Computed values

Task: estimate the revTPSS result for CaCu5-type lanthanum pentanickel.
Answer: mean atomic volume 13.7 A^3/atom
Experiment gives it a volume of 14.42 Å³/atom (diffraction).

Task: estimate the PBE0 result for klockmannite CuSe (P63/mmc).
Answer: mean atomic volume 20.2 A^3/atom
In experiments on CuSe (P63/mmc), the volume is 19.31 Å³/atom (diffraction).